DFT results

Task: estimate the ωB97M-V//ωB97X-D3(BJ) result for gaseous RhHCl2 (name: dichlorohydridorhodium) (remark: not checked against measurements; a ground state's spin is unsure).
Answer: vertical IE 10.15 eV, adiabatic ionisation potential (AIP) for forming the rearranged cation 8.77 eV, EA_v 3.41 eV and electron affinity (adiabatic) 3.59 eV

Task: estimate the r²SCAN result for an In atom (bonded to 4 O at 2.05 to 2.11 Å) in amorphous In-Ga-Zn-O (In:Ga:Zn = 1:1:2) (defect-free, quenched sample 3) (remark: such values missed their lab check, which had only other elements; a learned potential made the glass).
Answer: ¹¹⁵In C_Q -149 MHz and asymmetry parameter η of the electric field gradient tensor 0.20

Q: What does r²SCAN give for zinc-blende-type GaN alloyed with Ge, with cation-site fractions of 12.5% Ge and 4.17% compensating vacancies (stress-free, one quasi-random Ga40Ge6N48 cell) (remark: not checked against measurements)?
A: The relative energy with respect to the wurtzite phase is 18.3 meV per formula unit.

Task: estimate the HSE06 result for an O vacancy in a stack of monoclinic HfO2(010) between Mo(110) electrodes (4.4 Å from the electrode's outer plane at interface 1, in the monoclinic HfO2, at a site bonded to 3 Hf, 9.4×10¹³ per cm²) (remark: one site in one model; includes a wider rearrangement of the stack; not checked against measurements).
Answer: E_form (EF = electrode Fermi level, μ referenced to molecular O2) 6.22 eV, oxygen scavenging energy of this site, with the O ending as an interstitial in the electrode interior (negative = favorable) 5.73 eV and ΔE(O: this site → nearer interface), negative if favorable 1.80 eV

Task: estimate the harmonic transition-state theory on rev-vdW-DF2 result for the reaction Hacac* → acac* + H* on Si-terminated MnP-type RhSi(011) (axes b < a < c) (Hacac: acetylacetone (enol), acac: acetylacetonate) (remark: this method missed its lab check on barriers; the barrier may be too low, as DFT didn't follow the whole path).
Answer: 200 °C forward rate constant, log10(k/s⁻¹) 9.7, 300 °C forward rate constant, log10(k/s⁻¹) 10.2, 400 °C forward rate constant, log10(k/s⁻¹) 10.5, log10(k_rev/s⁻¹) at 300 °C, per site at unit coverages 6.1 and log10 of the fraction of gas-phase collisions with the surface that lead to reaction at 300 °C 0.0

Task: estimate the RPBE//rev-vdW-DF2 result for the elementary step Ti(C6H6)(NH2)* → Ti(C6H6)* + NH2* on TiN(100) with mixed N/Ti termination (remark: this method puts whole depositions too far uphill).
Answer: ΔE of reaction with adsorbates at infinite separation 1.07 eV

Q: What does DD-PBE0 on HSE06 geometries give for the Fe interstitial (Fe(i)) in β-trisilicon tetranitride (space group P6_3/m) (charge +1, spin 3/2, about S6 symmetry, nucleus: N with 3 Si at 1.75 to 1.76 Å, 2.44 Å from the atom with the most spin, mean of 6 alike)?
A: The ¹⁴N Fermi contact hyperfine constant is 2.40 MHz, the ¹⁴N anisotropic hyperfine constant b (A∥ = a + 2b) is 0.62 MHz, the quadrupolar coupling constant CQ for nitrogen-14 is -1.58 MHz and the atomic spin population (Voronoi partitioning) is 0.016 electrons.

Task: estimate the r2SCAN+rVV10 result for one NO molecule in fluorosilicate glass (SiOF) with 7 atomic percent fluorine (model composition Si36F8O68) (at one cell's bottleneck, in a ring of 11 Si and 11 O atoms, centred 2.02 Å from the nearest atom of the undisturbed glass, closest contact O to F 2.61 Å) (remark: the glass is a bond-switching model; the search can miss sites where the gas takes an electron or reacts).
Answer: site-to-site jump distance across the barrier 3.4 Å, largest shift in position of a glass atom from before to after the hop 0.8 Å, energy barrier for that single jump from its higher-energy side at coarser settings 0.07 eV and Em of that single hop from its lower-energy site (coarser settings) 0.38 eV

Q: What does HSE06 + a hydrogenic model with r2SCAN's band mass give for Zr on the Zn site (Zr(Zn)) in IGZO (space group R3m) (remark: less sure for a partly filled d or f shell; the host's gap may be too narrow)?
A: The charge-state transition level (2+/+) referenced to the VBM is 2.93 eV, the charge-state transition level (2+/+) under the CBM is 0.11 eV, the charge-state transition level (+/0) referenced to the VBM is 3.01 eV and the charge-state transition level (+/0) under the CBM is 0.03 eV.

Q: What does RPBE give for LaIn3 (space group Pm-3m)?
A: The length of lattice vector a is 4.855 Å.
As measured, LaIn3 (Pm-3m) has a = 4.739 Å.

Q: What does PBEsol ΔSCF on r2SCAN+rVV10 geometries give for a C atom (in C4H10AlO; bonded to 3 H and Al) of reacted AlMe2(OiPr) (split into C4H10AlO (on Ru) and CH4 (with H from the slab, with no bond to the surface)) on Ru(0001) with one fcc-bound H atom per top-layer Ru atom (coverage 0.99 per nm²) (remark: its lab check passed, but had no case like this; other products may be lower)?
A: The EB(C 1s) (EF = 0, calibrated to one experimental line) is 283.41 eV.

Task: estimate the rev-vdW-DF2//r2SCAN+rVV10 result for NH adsorbed on clean Ge(100)-(2×2), primitive cell, buckled dimers (coverage 0.78 per nm², reacted: its N on 2 Ge, inserted into a surface bond, and in the surface 1 Ge-Ge bond opened) (remark: the same calculation in r2SCAN+rVV10 missed its lab check; other products may be lower).
Answer: E_ads for reactive adsorption from the gas phase (negative if exothermic) -4.03 eV